Calculated properties

As measured, Ag3CuS2 (I41/amd) has a volume of 18.41 Å³/atom (diffraction). We ran r²SCAN+rVV10 on jalpaite Ag₃CuS₂ and found that its volume is 17.6 Å³/atom.

Measurements on Ba4Ga4SnSe12 (P-421c) find a volume of 28.69 Å³/atom (153 K, diffraction). When Ba₄Ga₄SnSe₁₂ (space group P4̄2₁c) is calculated with GGA-PBE, the volume is 30.3 Å³/atom.

When fluorite-type LaH₂ is calculated with SCAN, the net magnetic moment is 0.00 μB/atom.

When BaTi₄O₉ (space group Pmmn) is calculated with r²SCAN+rVV10, the cohesive energy is 6.82 eV per atom.

When Pd2TiSn (Fm-3m) is measured, a = 6.335 Å (cubic MnCu2Al-type full Heusler, 300 K, powder XRD). When L21 Pd₂TiSn is calculated with AM05, the lattice constant a is 6.372 Å.

Measurements on Mn2VGa (Fm-3m) find a = 5.905 Å (L21, 298 K). When Heusler Mn₂VGa is calculated with HSE06+D3, the lattice constant a is 6.109 Å.

In experiments on PdTe2 (P-3m1), the formation enthalpy is -75.75 kJ/mol, or -0.2617 eV/atom (298.15 K, solution calorimetry). When merenskyite (PdTe₂) is calculated with optB88-vdW, the formation energy is -0.32 eV/atom.

We ran SCAN on pyrochlore Yb₂Ti₂O₇ and found that its formation energy is -3.46 eV/atom.

In the lab, CdSe (P63mc) shows a volume of 28.05 Å³/atom (diffraction). When cubic CdSe (space group F4̄3m) is calculated with r²SCAN+rVV10, the volume is 28.4 Å³/atom.

In experiments on TiSe2 (P-3m1), the C11 is 120 GPa and the C12 is 42 GPa (trigonal, single crystal, inelastic neutron scattering). When 1T-TiSe₂ is calculated with DFT-LDA, the isotropic shear modulus is 32.5 GPa, the isotropic Young's modulus is 80.0 GPa, the isotropic Poisson's ratio is 0.228, the elastic constant C11 is 127 GPa, the elastic constant C12 is 30.0 GPa and the elastic constant C13 is 21.6 GPa.

When LaTe3 (space group Cmcm) is calculated with GGA-PBEsol, the formation energy is -1.09 eV/atom.

As measured, MoF5 (C2/m) has a = 9.472, b = 14.12, c = 5.086 Å (single crystal, 100 K, single-crystal XRD, on the paper's own axes). When MoF₅ (space group C2/m) is calculated with RPBE (remark: it relaxed far from the starting structure), the lattice constant a is 11.274 Å, the lattice constant b is 14.897 Å, the lattice constant c is 6.349 Å and the cell angle β is 81.33 degrees.

When CeNiC₂ (space group Amm2) is calculated with r²SCANh, the formation energy is -0.39 eV/atom.

Experimentally, P4O10 (R3c) has a volume of 14.59 Å³/atom (diffraction). When hexagonal P₄O₁₀ (space group R3c) is calculated with r²SCANh, the volume is 17.2 Å³/atom.

We ran optB86b-vdW on CdCl2-type NiI₂ (remark: in its own antiferromagnetic order) and found that its net magnetic moment is 0.00 μB/atom.

When Cs3Bi2I6Cl3 (space group P-3m1) is calculated with HSE06, corrected for spin-orbit coupling, the formation energy is -1.17 eV/atom.

Measurements on CaWO4 (I41/a) find a formation enthalpy of -392.5 kcal/mol (298 K). When scheelite-type CaWO₄ is calculated with HSE06, corrected for spin-orbit coupling, the formation energy is -2.66 eV/atom.

When FeTe2O5Br (space group P21/c) is calculated with B3LYP, the net magnetic moment is 0.00 μB/atom.

In experiments on Mg3Al2Si3O12 (Ia-3d), a = 11.441 Å (100 K, diffraction). We ran BEEF-vdW on pyrope (Mg₃Al₂Si₃O₁₂) and found that its lattice constant a is 11.577 Å.

Measurements on LiCaAlF6 (P-31c) find a volume of 11.63 Å³/atom (diffraction). When LiCaAlF6 (space group P-31c) is calculated with rev-vdW-DF2, the volume is 11.8 Å³/atom.

As measured, Zr3Au (Pm-3n) has a = 5.486 Å (diffraction). We ran HSEsol on A15 Zr3Au (space group Pm-3n) and found that its lattice constant a is 5.455 Å.

In experiments on V2GeC (P63/mmc), a = 3.003 Å (powder, X-ray diffraction). When MAX-phase V₂GeC is calculated with revPBE+D3, the lattice constant a is 2.943 Å and the lattice constant c is 12.026 Å.

In experiments on TbVO4 (I41/amd), the volume is 13.44 Å³/atom (diffraction). We ran LAK on zircon TbVO₄ and found that its volume is 13.7 Å³/atom.

We ran GGA-PBE on LiZnPO4 (space group Cc) and found that its lattice constant a is 17.487 Å, its lattice constant b is 9.881 Å, its lattice constant c is 17.378 Å and its cell angle β is 111.01 degrees.